Calculated properties

Formula; Space group; experiment; Functional; Volume [Å³ per atom]
LaAsSe3; Pna21; -; r2SCAN; 27
NaCl-type cerium nitride; -; volume = 15.73 Å³/atom (diffraction); r2SCAN; 16
Ir3Ti4; I4/mmm; -; r2SCAN; 15
ZnHgMg2S4; I-42m; -; r2SCAN; 23
AlSrSiN3; P21; -; r2SCAN; 12
WOsBe; Ima2; -; r2SCAN; 12
BaSe2S; P-421m; -; r2SCAN+rVV10; 27
CaAgAs; P-62m; volume = 21.32 Å³/atom (diffraction); r2SCAN; 21